According to r²SCAN, monoclinic ReK$_2$Rb$_3$O$_6$ (C2/m, #12) has a theoretical E$_g$^dir of 2.80 eV and a theoretical band gap in the presence of spin-orbit coupling of 2.70 eV.

According to r²SCAN+U, trigonal MnFrAtO$_6$ (P312, #149) has a theoretical E$_g$^dir of 1.57 eV and a theoretical band gap in the presence of spin-orbit coupling of 1.54 eV.

At the r²SCAN+U+rVV10 level, triclinic Fe$_2$(C$_2$O$_4$)(HPO$_4$)$_2$·2H$_2$O (P$\bar{1}$, #2) shows a theoretical E$_g$^dir of 3.00 eV.

According to HSE06, Cs2LiPuF6 (Fm-3m) has a theoretical E$_g$^dir of 4.07 eV.

At the HSE06 level, C16H12CoN2O6 (P21/c) shows a theoretical E$_g$^dir of 3.75 eV.

According to r²SCAN+rVV10, CdS (P42/mnm) has a theoretical E$_g$^dir of 1.70 eV. As measured, CdS (P63mc) has a band gap of 2.58 eV (at 1.3 K).

At the HSE06 level, hexagonal Cs$_2$W$_3$O$_{12}$Te (P6$_3$, #173) shows a theoretical E$_g$^dir of 4.09 eV, a theoretical band gap in the presence of spin-orbit coupling of 3.86 eV and a theoretical minimum direct band gap with spin-orbit coupling of 3.86 eV.

According to HSE06, triclinic MgS$_2$O$_7$ (P$\bar{1}$, #2) has a theoretical E$_g$^dir of 7.87 eV and a theoretical band gap in the presence of spin-orbit coupling of 7.87 eV.

At the HSE06 level, monoclinic Ag$_2$Ca$_3$Br$_8$ (C2/m, #12) shows a theoretical E$_g$^dir of 4.38 eV and a theoretical band gap in the presence of spin-orbit coupling of 4.32 eV.

According to r²SCAN+rVV10, triclinic C$_{18}$H$_{12}$Cl$_2$MnN$_6$ (P$\bar{1}$, #2) has a theoretical E$_g$^dir of 1.11 eV.

According to r²SCAN+U, orthorhombic VSnF$_5$ (Immm, #71) has a theoretical E$_g$^dir of 1.80 eV and a theoretical band gap in the presence of spin-orbit coupling of 1.78 eV.

According to HSE06, tetragonal Tc$_2$CaSrO$_8$ (I$\bar{4}$, #82) has a theoretical E$_g$^dir of 1.89 eV.

At the HSE06 level, monoclinic Ag$_3$ClF$_4$ (Cc, #9) shows a theoretical E$_g$^dir of 0.87 eV.

According to HSE06, monoclinic V$_2$LiK$_3$Cl$_9$ (C2/m, #12) has a theoretical E$_g$^dir of 0.53 eV.

According to HSE06, CsSc(HPO₄)₂ (#14) has a theoretical E$_g$^dir of 7.13 eV and a theoretical band gap in the presence of spin-orbit coupling of 7.13 eV.

According to HSE06, Ba2ScWO6 (C2/m) has a theoretical E$_g$^dir of 1.11 eV.

According to HSE06, C26H26N2S4 (P1) has a theoretical E$_g$^dir of 2.12 eV and a theoretical band gap in the presence of spin-orbit coupling of 2.12 eV.

According to HSE06, CsYVCl6 (P312) has a theoretical E$_g$^dir of 4.32 eV.

According to r²SCAN, monoclinic AlNa$_3$S$_3$ (P2$_1$/c, #14) has a theoretical E$_g$^dir of 3.65 eV.

According to HSE06, EuNb2V2O11 (R-3m) has a theoretical E$_g$^dir of 0.25 eV.

At the HSE06 level, monoclinic Cd$_2$CaRb$_2$Te$_4$ (C2/m, #12) shows a theoretical E$_g$^dir of 2.19 eV, a theoretical band gap in the presence of spin-orbit coupling of 1.98 eV and a theoretical minimum direct band gap with spin-orbit coupling of 1.98 eV.

At the GW (G0W0 from r²SCAN) level, TaRuSb (F-43m) shows a theoretical E$_g$^dir of 2.14 eV, a quasiparticle renormalization factor Z at the VBM of 0.76, a QP renormalization factor Z$_{CBM}$ of 0.77, a theoretical band gap in the presence of spin-orbit coupling of 0.91 eV and a theoretical minimum direct band gap with spin-orbit coupling of 2.00 eV.

At the HSE06 level, cobalt yellow (K$_3$CoN$_6$O$_{12}$) shows a theoretical E$_g$^dir of 4.55 eV and a theoretical band gap in the presence of spin-orbit coupling of 4.55 eV.

At the HSE06 level, monoclinic KCsGeSe$_2$S (C2/m, #12) shows a theoretical E$_g$^dir of 2.57 eV and a theoretical band gap in the presence of spin-orbit coupling of 2.47 eV.